Relaxed structures from a DFT study of interstitial Ti in LaAlO3 (R-3c)

They can include metastable forms and reference structures, such as a clean host or a free molecule. Learned potentials proposed many of the starting structures, and made any amorphous part.

A periodic cell (Al16La16O48Ti, charge -2), relaxed in r2SCAN with forces of up to 0.21 eV/Å left:
81
Lattice="-5.3688 3.0997 8.7405 -5.3688 -3.0997 -8.7405 0 -6.1993 8.7405" pbc="T T T"
La -5.373 -3.1 -5.465
O -5.36 -4.615 -3.34
O -4.102 -2.245 -3.345
O -6.795 -2.381 -3.231
Al -5.399 -3.118 -2.234
O -3.943 -3.984 -1.27
La -2.406 -1.401 -1.339
O -5.529 -1.495 -1.172
La -5.361 -6.169 -1.081
O -6.665 -3.974 -1.076
La -8.045 -1.561 -1.09
Ti -4.025 -2.324 -0.002
O -5.347 -7.717 1.045
O -4.091 -5.385 1.066
O -8.143 -3.07 1.061
O -6.809 -0.686 1.069
O -1.389 -0.676 1.074
O -6.833 -5.5 1.183
O -2.525 -3.156 1.169
O -9.481 -0.784 1.176
La -5.648 -3.252 1.336
O -4.109 -0.666 1.267
Al -5.37 -6.235 2.195
Al -8.099 -1.523 2.199
Al -2.654 -1.534 2.231
O -3.952 -6.955 3.188
O -1.258 -2.27 3.228
O -6.623 -7.09 3.313
La -8.086 -4.657 3.31
La -2.697 -4.647 3.261
O -9.348 -2.401 3.313
O -3.951 -2.406 3.343
O -6.713 -2.251 3.325
O -8.112 -0.011 3.291
La -5.381 -0.01 3.284
O -2.693 -0.037 3.337
O -5.404 -4.715 3.377
Al -5.365 -3.102 4.419
Al -0.011 -3.092 4.374
Al -2.675 1.54 4.365
O -8.024 -6.172 5.422
O -2.651 -6.138 5.362
O -1.431 -3.762 5.425
O -5.31 -1.542 5.447
O -6.712 0.697 5.413
O -4.075 0.846 5.423
La -5.354 -6.206 5.475
O -9.476 -3.901 5.542
O -4.104 -3.896 5.55
O -6.78 -3.787 5.459
La -2.677 -1.552 5.465
La -8.044 -1.543 5.454
Al -2.685 -4.616 6.542
Al -5.324 -0.029 6.539
Al -8.048 -4.646 6.563
O -6.64 -5.362 7.587
O -1.223 -5.352 7.555
O -3.943 -0.769 7.561
O -9.295 -5.506 7.694
O -3.963 -5.466 7.672
O -8.059 -3.147 7.696
La -5.37 -3.105 7.65
O -2.709 -3.136 7.692
O -6.615 -0.866 7.667
O -5.282 1.518 7.676
Al -5.4 -6.148 8.739
Al -8.023 -1.605 8.74
Al -2.718 -1.573 8.727
Al -10.705 -6.178 8.751
La -2.692 -4.679 9.819
La -8.056 -4.645 9.828
O -5.364 -4.604 9.781
O -4.129 -2.247 9.783
La -5.381 0.006 9.827
O -6.783 -2.391 9.891
Al -5.376 -3.105 10.915
O -3.947 -3.854 11.935
O -6.643 -3.967 12.018
O -5.398 -1.58 12.057
Al -8.059 -4.65 13.058
La -5.339 -3.1 14.166

A periodic cell (Al16La16O48Ti, charge +2), relaxed in r2SCAN with forces of up to 0.14 eV/Å left:
81
Lattice="-5.3688 3.0997 8.7405 -5.3688 -3.0997 -8.7405 0 -6.1993 8.7405" pbc="T T T"
La -5.373 -3.111 -5.478
O -4.127 -2.197 -3.355
O -5.324 -4.627 -3.311
O -6.824 -2.39 -3.198
Al -5.412 -3.118 -2.271
La -2.259 -1.288 -1.454
O -3.88 -3.805 -1.234
La -5.374 -6.184 -1.096
La -8.072 -1.559 -1.1
O -5.403 -1.57 -1.087
O -6.609 -3.982 -1.017
Ti -4.088 -2.403 0.044
O -5.281 -7.686 1.007
O -2.557 -3.044 0.997
O -4.166 -5.242 1.065
O -8.184 -3.082 1.063
O -4.091 -0.817 1.128
O -6.792 -0.723 1.069
O -1.405 -0.625 1.071
O -6.898 -5.552 1.197
O -9.484 -0.791 1.151
La -5.931 -3.417 1.524
Al -5.37 -6.269 2.193
Al -8.139 -1.499 2.199
Al -2.647 -1.52 2.229
O -3.928 -6.894 3.17
O -3.992 -2.477 3.242
O -1.289 -2.28 3.207
O -6.609 -7.172 3.29
La -2.703 -4.646 3.257
O -9.373 -2.396 3.303
O -8.147 0 3.274
La -5.386 -0.002 3.283
O -2.792 -0.048 3.323
O -5.505 -4.751 3.418
La -8.184 -4.696 3.36
O -6.742 -2.231 3.35
Al -5.368 -3.099 4.445
Al -0.027 -3.083 4.361
Al -2.679 1.528 4.357
O -2.598 -6.133 5.345
O -7.974 -6.157 5.386
O -1.422 -3.748 5.42
La -8.048 -1.556 5.434
La -2.69 -1.561 5.445
O -5.245 -1.523 5.4
O -6.748 0.675 5.427
O -4.105 0.913 5.419
La -5.375 -6.204 5.45
O -9.467 -3.931 5.495
O -4.096 -3.925 5.505
O -6.779 -3.739 5.511
Al -2.686 -4.588 6.519
Al -5.311 -0.045 6.52
Al -8.046 -4.651 6.568
O -1.213 -5.336 7.542
O -3.91 -0.733 7.531
O -9.297 -5.553 7.642
O -3.94 -5.508 7.641
O -6.641 -5.393 7.588
La -5.361 -3.123 7.629
O -6.588 -0.931 7.645
O -8.159 -3.15 7.702
O -2.732 -3.128 7.667
O -5.333 1.504 7.683
Al -5.399 -6.144 8.724
Al -7.999 -1.629 8.716
Al -2.759 -1.593 8.695
Al -10.687 -6.161 8.752
O -4.179 -2.24 9.747
La -8.051 -4.669 9.822
La -2.693 -4.659 9.82
O -5.321 -4.644 9.791
La -5.362 0 9.821
O -6.833 -2.395 9.907
Al -5.394 -3.115 10.895
O -3.934 -3.806 11.934
O -6.615 -3.998 12.018
O -5.422 -1.58 12.039
Al -8.068 -4.647 13.022
La -5.286 -3.062 14.121

A periodic cell (Al16La16O48Ti, charge -2), relaxed in HSE06:
81
Lattice="-5.3688 3.0997 8.7405 -5.3688 -3.0997 -8.7405 0 -6.1993 8.7405" pbc="T T T"
La -5.373 -3.105 -5.464
Al -8.043 -1.561 -4.376
O -5.342 -4.615 -3.341
O -4.113 -2.224 -3.345
O -6.811 -2.399 -3.224
Al -5.399 -3.118 -2.233
O -3.94 -3.981 -1.271
La -2.419 -1.404 -1.324
O -5.546 -1.493 -1.175
La -5.358 -6.176 -1.08
O -6.65 -3.997 -1.072
La -8.051 -1.565 -1.088
Ti -4.028 -2.327 -0.001
O -5.328 -7.716 1.045
O -4.11 -5.367 1.064
O -8.122 -3.068 1.06
O -6.821 -0.667 1.066
O -1.405 -0.656 1.069
O -6.843 -5.513 1.185
O -2.508 -3.159 1.173
O -9.497 -0.801 1.186
La -5.635 -3.249 1.321
O -4.115 -0.672 1.269
Al -5.372 -6.236 2.196
Al -8.099 -1.525 2.198
Al -2.655 -1.535 2.23
O -3.935 -6.933 3.185
O -1.243 -2.253 3.221
O -6.608 -7.113 3.317
La -8.084 -4.651 3.305
La -2.697 -4.647 3.258
O -9.331 -2.421 3.322
O -3.941 -2.428 3.343
O -6.697 -2.237 3.316
O -8.133 -0.013 3.293
La -5.38 -0.015 3.289
O -2.712 -0.038 3.338
O -5.427 -4.715 3.377
Al -5.367 -3.102 4.42
Al -0.011 -3.091 4.373
O -8.003 -6.17 5.42
O -2.627 -6.137 5.36
O -1.446 -3.739 5.421
La -8.042 -1.538 5.449
O -5.29 -1.54 5.445
O -6.727 0.685 5.422
O -4.092 0.869 5.415
La -5.357 -6.204 5.479
O -9.491 -3.922 5.546
O -6.798 -3.763 5.458
La -2.681 -1.547 5.461
O -4.119 -3.918 5.552
Al -2.683 -4.616 6.542
Al -5.324 -0.027 6.539
Al -8.047 -4.647 6.567
O -6.623 -5.344 7.582
O -1.211 -5.339 7.552
O -3.926 -0.752 7.552
O -9.278 -5.526 7.701
O -3.944 -5.485 7.673
O -8.081 -3.15 7.7
La -5.364 -3.111 7.651
O -2.727 -3.135 7.693
O -6.603 -0.885 7.671
O -5.301 1.516 7.678
Al -10.705 -6.18 8.749
Al -5.397 -6.149 8.737
Al -8.026 -1.603 8.741
Al -2.718 -1.572 8.728
La -2.696 -4.676 9.818
La -8.059 -4.642 9.827
O -5.342 -4.602 9.778
O -4.145 -2.226 9.777
La -5.372 0.012 9.825
O -6.8 -2.408 9.896
Al -5.376 -3.105 10.911
O -3.932 -3.83 11.932
O -6.625 -3.989 12.02
O -5.42 -1.582 12.058
Al -8.056 -4.65 13.058
La -5.339 -3.1 14.173

A periodic cell (Al16La16O48Ti, charge -2), relaxed in DD-RSH-CAM:
81
Lattice="-5.3688 3.0997 8.7405 -5.3688 -3.0997 -8.7405 0 -6.1993 8.7405" pbc="T T T"
La -5.371 -3.106 -5.464
O -5.356 -4.617 -3.334
O -4.104 -2.235 -3.345
O -6.805 -2.397 -3.227
Al -5.401 -3.118 -2.235
O -3.947 -3.986 -1.266
La -2.419 -1.397 -1.324
O -5.536 -1.489 -1.181
La -5.359 -6.177 -1.08
O -6.656 -3.983 -1.065
La -8.048 -1.563 -1.088
Ti -4.028 -2.327 -0.001
O -5.335 -7.724 1.055
O -4.11 -5.376 1.065
O -8.124 -3.076 1.071
O -6.816 -0.68 1.065
O -1.399 -0.669 1.062
O -6.838 -5.511 1.18
O -2.518 -3.164 1.178
O -9.491 -0.8 1.182
La -5.635 -3.256 1.322
O -4.108 -0.667 1.263
Al -5.373 -6.241 2.199
Al -8.1 -1.526 2.2
Al -2.654 -1.534 2.232
O -3.94 -6.939 3.189
O -1.25 -2.255 3.224
O -6.613 -7.103 3.321
La -8.094 -4.656 3.312
La -2.694 -4.646 3.259
O -9.338 -2.403 3.328
O -3.951 -2.418 3.343
O -6.7 -2.249 3.312
O -8.118 -0.011 3.29
La -5.379 -0.015 3.287
O -2.699 -0.036 3.331
O -5.423 -4.711 3.372
Al -5.369 -3.103 4.423
Al -0.012 -3.086 4.373
Al -2.673 1.533 4.365
O -8.013 -6.176 5.429
O -2.63 -6.14 5.366
O -1.441 -3.749 5.417
O -5.305 -1.541 5.448
O -6.723 0.696 5.426
O -4.085 0.851 5.41
La -5.361 -6.205 5.479
O -9.485 -3.913 5.544
O -4.114 -3.913 5.548
O -6.794 -3.775 5.459
La -8.045 -1.538 5.451
La -2.683 -1.547 5.461
Al -2.681 -4.611 6.539
Al -5.323 -0.027 6.537
Al -8.045 -4.645 6.572
O -6.626 -5.348 7.586
O -1.216 -5.341 7.557
O -3.932 -0.753 7.556
O -9.282 -5.51 7.707
O -3.944 -5.477 7.672
O -8.07 -3.145 7.698
La -5.364 -3.11 7.65
O -2.719 -3.128 7.683
O -6.608 -0.872 7.672
O -5.299 1.524 7.667
Al -10.702 -6.179 8.75
Al -5.398 -6.146 8.737
Al -8.025 -1.606 8.741
Al -2.721 -1.574 8.728
La -2.696 -4.676 9.817
La -8.058 -4.643 9.828
O -5.353 -4.607 9.78
O -4.141 -2.242 9.771
La -5.375 0.011 9.826
O -6.797 -2.405 9.892
Al -5.377 -3.107 10.906
O -3.937 -3.838 11.933
O -6.629 -3.977 12.019
O -5.409 -1.575 12.048
Al -8.054 -4.649 13.055
La -5.328 -3.095 14.166
